First-principles data

We ran r²SCAN+rVV10 on hexagonal Al2Ni4YZr (P-6m2) and found that its enthalpy of formation is -0.58 eV per atom.
We ran EV93 on rhombohedral Ag2Cl6InTl (R-3) and found that its m_e* is 0.68 m_e.
We ran DFT-r2SCAN on rhombohedral C3Mo2Zr2 (R-3m) and found that its N(E) within ~0.2 eV of E_F is 0.363 states/eV per atom.
When CuAu-I Ga0.5Al0.5As (pressurized to 8 GPa) is calculated with DFT-PBEsol (remark: without LO-TO splitting), the top zone-centre optical mode is 405 1/cm.
We ran DFT-PBEsol on tetragonal N2OSr3Zn (P4/mmm) (remark: doubtful) and found that its ε(0) is 19.5.
We ran DFT-PBEsol on orthorhombic FPdSe2 (C2221) (uniaxial [100] strain of +3%) (remark: without LO-TO splitting) and found that its top zone-centre optical mode is 319 1/cm.
When tetragonal AgGa2LiTe4 (I-4) is calculated with Hartree-Fock, the lowest zone-centre optic mode frequency (negative when imaginary) is 46.34 1/cm.
When orthorhombic Ag2NiW (Pmmm) is calculated with DFT-PBEsol, the N(E) within ~0.2 eV of E_F is 0.831 states/eV per atom, the average Fermi velocity is 3.105 10⁵ m/s, the isotropically averaged Drude plasma energy is 4.689 eV and the ⟨ρλ⟩ (orientational average) is 9.376 10⁻¹⁶ Ω m².
When rhombohedral Al2In3P4Sb (R3m) is calculated with EV93, the hole effective mass (harmonic mean over directions) is 0.287 m_e.
We ran vdW-DF3-opt1 on monoclinic C3V4 (C2/m) and found that its N(E) within ~0.2 eV of E_F is 0.569 states/eV per atom and its ΔE relative to Cmmm is 35.50 meV/atom.
When hexagonal AsK4Na2Sb (P-6m2) is calculated with SevenNet-l3i5 (machine-learned potential), the mean atomic volume is 35.9 Å^3/atom.
When monoclinic ordered BeCl1.5I0.5 (Cm) is calculated with CAM-B3LYP, the calculated VBM–CBM gap is 9.33 eV.
We ran DFT (LDA) on cubic AgCuInSc (F-43m) and found that its N(E) within ~0.2 eV of E_F is 0.395 states/eV per atom and its average Fermi velocity is 5.957 10⁵ m/s.
We ran DFT-PBEsol on LaAuPdIn (R3m) and found that its enthalpy of formation is -0.71 eV per atom.
We ran PET-MAD-S 1.6 (machine-learned potential) on Y2GeS (I-42d) (on the lattice of In2GeS) (remark: without LO-TO splitting) and found that its top zone-centre optical mode is 324 1/cm.
We ran r²SCAN+D3(BJ)-ATM on monoclinic Cl3FH2Na2 (Pm) and found that its ε(0) is 7.0.
When orthorhombic Au4CaPd6Y (Immm) is calculated with MACE-MPA-0 (machine-learned potential), the compression modulus is 111 GPa.
When tetragonal CoGaIr2 (P4/mmm) is calculated with DFT-r2SCAN (remark: not the ground state; doubtful), the compression modulus is 249 GPa.
We ran DFT-PBEsol on Hf2TiCN2 (Imm2) and found that its lattice constant a is 3.146 Å, its b lattice parameter is 4.465 Å, its unit-cell parameter c is 9.430 Å, its crystal density is 11.15 g cm⁻³ and its mean NN distance is 2.198 Å.
We ran WC on hexagonal CuPd2Zn6 (P-62m) and found that its N(E) within ~0.2 eV of E_F is 0.258 states/eV per atom.
When monoclinic Al3BP2Sb2 (Cm) is calculated with PET-OMat-S (machine-learned potential), the lowest zone-centre optic mode frequency (negative when imaginary) is 54.76 1/cm.
In experiments on unstrained BaCu2GeS4 (P31), the volume is 21.65 Å³/atom (diffraction). We ran MACE-MPA-0 (machine-learned potential) on BaCu2GeS4 (P3121) (+0.8% biaxial strain in the (0001) plane) and found that its mean atomic volume is 22.5 Å^3/atom.
We ran CHGNet 0.3.0 (machine-learned potential) on hexagonal AuBa2Cu (P63/mmc) (uniaxial [1-100] strain of -0.75%) and found that its mean atomic volume is 38.3 Å^3/atom.
We ran LAK on cubic AlCuIrPd (F-43m) (uniaxial [110] strain of +1%) and found that its N(E) within ~0.2 eV of E_F is 0.354 states/eV per atom and its average Fermi velocity is 5.815 10⁵ m/s.
When TiCo3Ga4 (P4/mmm) is calculated with MACE-MPA-0 (machine-learned potential), the enthalpy of formation is -0.33 eV per atom.
Measurements on HfZn2 (Fd-3m) find a volume of 16.34 Å³/atom (diffraction). When hexagonal HfZn2 (P6/mmm) is calculated with rSCAN, the mean atomic volume is 16.5 Å^3/atom.
When Cu2ScGaSe4 (I-42m) is calculated with DFT-HSE06, the calculated VBM–CBM gap is 1.89 eV.
We ran DFT-PBEsol on rhombohedral AsRbTe2 (R3m) (remark: doubtful) and found that its average ε_∞ is 15.94 and its directionally averaged long-wavelength refractive index is 3.992.
We ran HSE12s on rhombohedral Nb2W5 (R-3m) (biaxially strained by +1% in the (0001) plane) (remark: doubtful: differences from other cells or methods may come from unequal k-meshes, smearings or other settings) and found that its lowest zone-centre optic mode frequency (negative when imaginary) is 148.0 1/cm.
When trigonal S2Se2Sn3Te2 (P3m1) is calculated with BEEF-vdW, the N(E) within ~0.2 eV of E_F is 0.315 states/eV per atom.
When TaMo2N (C2/m) is calculated with DFT-PBEsol, the N(E) within ~0.2 eV of E_F is 0.554 states/eV per atom, the average Fermi velocity is 4.807 10⁵ m/s, the polycrystalline shear modulus in the Voigt-Reuss-Hill approximation is 118.3 GPa, the E_VRH is 313.1 GPa, the Poisson's ratio (Voigt–Reuss–Hill average) is 0.323 and the aggregate compressional wave velocity V_P is 6.113 km s⁻¹.
When cubic BaBiHgNa (F-43m) is calculated with PET-MAD-S 1.6 (machine-learned potential), the aggregate compressional wave velocity V_P is 2.112 km s⁻¹, the aggregate shear-wave velocity V_S is 0.919 km s⁻¹ and the θ_D^el is 95.44 K.